Calculated properties

Compound	Space group	System	Functional	Calculated band-gap energy [eV]	measured
GeBi2Te4	R-3m	two-dimensional crystal, number of layers: 2	DFT-LDA	0.56	bulk GeBi2Te4 (R-3m): band gap = 0.2 eV